Calculated properties

r2SCAN+rVV10 run on manganese beryllium phosphide (MnBe2P2) (space group #72) finished: cell volume per atom = 15 A^3/atom
r2SCAN+rVV10 run on AlPO4·2H2O (space group P21/c) finished: cell volume per atom = 9 A^3/atom [observed: volume = 8.68 Å³/atom (diffraction)]
PBE run on copper nickel sulfide (CuNiS4) (space group #10) finished: cell volume per atom = 16 A^3/atom
r2SCAN0 run on magnesium hafnium fluoride (MgHfF6) (space group #225) finished: cell volume per atom = 16 A^3/atom
r²SCAN run on scandium iridium silicide (Sc2Ir3Si2) (space group #55) finished: cell volume per atom = 16 A^3/atom
r²SCAN run on iron fluoride (FeF4) (space group #139) finished: cell volume per atom = 12 A^3/atom
r²SCAN run on LiMn2Ge (space group P4/mmm) finished: cell volume per atom = 14 A^3/atom
r²SCAN run on MnRuGa2 (space group Fm-3m) finished: cell volume per atom = 14 A^3/atom